Simulation summary

With HSE03, we obtain for SrPbZr₂O₆ (space group I4̄2m) (biaxially strained by -3% in the (001) plane) a computed band gap of 4.26 eV.
With DFT (PBE), we obtain for MgZnSi₂O₆ (space group C2/c) a computed band gap of 4.15 eV.
Calculations on Ge₂Sc₂Te₅ (space group P3̄m1) (P3̄m1 ordering, 29% unlike pairs) with r2SCAN meta-GGA yield a computed band gap of 0.71 eV.
Calculations on K3NaCr2O8 (space group P-3m1) with HSE06 hybrid DFT yield a computed band gap of 4.40 eV.
With DFT-LDA, we obtain for GaTaS2Se2 (space group Pm) (remark: doubtful: the gap is so narrow that the bands may be crossed or inverted) a computed band gap of 0.12 eV.
Calculations on MnPtTe₂ (space group Pmma) (uniaxial strain ∥ [100]: +1%) with r2SCAN meta-GGA (remark: doubtful: it relaxed to a cell whose proportions differ from the given one's by over 8%) yield a computed band gap of 0.00 eV.
Calculations on InBP2 (space group R3) with r²SCAN+D3(BJ) yield a computed band gap of 0.00 eV.
Calculations on ordered W₀.₂₅Mo₀.₇₅Te₂ (space group P6̄m2) with r2SCAN meta-GGA yield a computed band gap of 0.82 eV.
Calculations on Cd₂ZnTe₃ (space group Imm2) with PW91 yield a computed band gap of 0.83 eV.
In experiments on Mg0.5Zn0.5O (alloy, P63mc), the band gap is 4.5 eV (film). With GW (G0W0@PBE), we obtain for ordered Mg₀.₅Zn₀.₅O (space group R3̄m) (uniaxial strain ∥ [0001]: +2.4%) a computed band gap of 3.99 eV.
Calculations on ordered Ga₀.₆₂₅Al₀.₃₇₅Se (space group P3m1) with vdW-DF-cx yield a computed band gap of 1.00 eV.
With DFT (PBEsol), we obtain for TiRu₃Al₆ (space group Amm2) (biaxially strained by -1% in the (010) plane) a computed band gap of 0.00 eV.
Calculations on PtNi₂ (space group P2₁/m) (without spin polarization) with DFT-LDA yield a computed band gap of 0.00 eV.
With HSE06@PBE, we obtain for WMo3O12 (space group Pm) a computed band gap of 3.01 eV.
In the lab, unstrained Cu2O (Pn-3m) shows a band gap of 2.1 eV (direct). With DFT (PBE), we obtain for Cu₂O (space group Pn3̄m) (biaxially strained by -1.5% in the (001) plane) a computed band gap of 0.55 eV.
In experiments on TiO2 (anatase, I41/amd), the band gap is 3.23 eV. Calculations on fluorite TiO2 (space group Fm-3m) with AM05+SOC yield a computed band gap of 1.01 eV.